DFT results

A neutral O interstitial in CuCrO2 (C2/m) (32-atom cell) was studied in hybrid DFT (HSE06) (remark: doubtful), where its calculated widest gap in the density of states around EF equals 1.227 eV. In the lab, undoped CuCrO2 (R-3m) shows a band gap of 3.2 eV.

Within HSEsol, tetragonal ordered Hf0.25Zr0.75O2 (I-42m) is found to have a calculated widest gap in the density of states around EF of 5.723 eV and a calculated gap between the highest occupied and lowest unoccupied levels of 5.723 eV.

A neutral aluminum vacancy defect (site 1 of 4) in trigonal GaAl2N3 (P3m1) (supercell size: 48 atoms) was studied in DFT (PBE) (remark: doubtful: the moment doesn't fit the electron count, so bands are partly filled on this k-mesh), where its calculated widest gap in the density of states around EF equals 1.685 eV and its calculated gap between the highest occupied and lowest unoccupied levels equals 0.000 eV. Measurements on GaAl2N3 (alloy, P63mc) find a band gap of 4.87 eV (film, optical transmittance and reflectance).

Within DFT (PBE), rhombohedral In2Ga2AlP5 (R3m) is found to have a calculated widest gap in the density of states around EF of 0.842 eV and a calculated gap between the highest occupied and lowest unoccupied levels of 0.842 eV.